First-principles data

When silver gallium sulfide (space group Amm2, No. 38) is calculated with PET-MAD-S 1.6 (machine-learned potential), the ΔE$_{f}$ is -0.30 eV atom⁻¹. In experiments on AgGaS2 (I-42d), the formation enthalpy is -302.8 kJ/mol (298 K, EMF). When FeCoPtNi (space group Pmmm, No. 47) ((001)-plane biaxial strain: +2%, cell clamped out of plane) is calculated with GGA-PBE, the magnetic moment is 1.41 Bohr magnetons per atom. As measured, unstrained Fe0.25Co0.25Ni0.25Pt0.25 (alloy, Fm-3m) has a saturation moment per atom of 1.464 μB (magnetization isotherm at 50 K).